Simulation summary

Compound & Symmetry & System & Method & Theoretical band gap [eV] & observed \\
\hline
HoNiSb & F-43m & - & HSE03 & 0.00 & band gap 0.15 eV (thermal activation gap) \\
BiTaSe4 & Cmmm & - & HSE & 0.00 & - \\
InGaN$_2$ & No. 156 & pressurized to 3 GPa & GW (G0W0@LDA) & 1.10 & In0.5Ga0.5N (alloy, wurtzite, P63mc): band gap 1.75 eV (film, 295 K, optical absorption) \\
aragonite-type BaCO$_3$ & - & - & DFT-LDA & 4.35 & - \\
CuSbCl$_2$I$_2$ & No. 156 & pressurized to 3 GPa & DFT-LDA & 0.00 & - \\
C16 Zr$_2$Ni & No. 140 & [100] axis strained uniaxially by -3% & GGA-PBE & 0.00 & unstrained Zr2Ni (I4/mcm): band gap 0 eV (a metal, no gap) \\
Hf$_4$S$_2$Se$_3$Te$_3$ & No. 156 & [1$\bar{1}$00] axis strained uniaxially by +2% & r²SCAN & 0.00 & - \\
Mg$_3$Zn$_5$O$_8$ & No. 6 & - & HSE06@PBE & 3.40 & - \\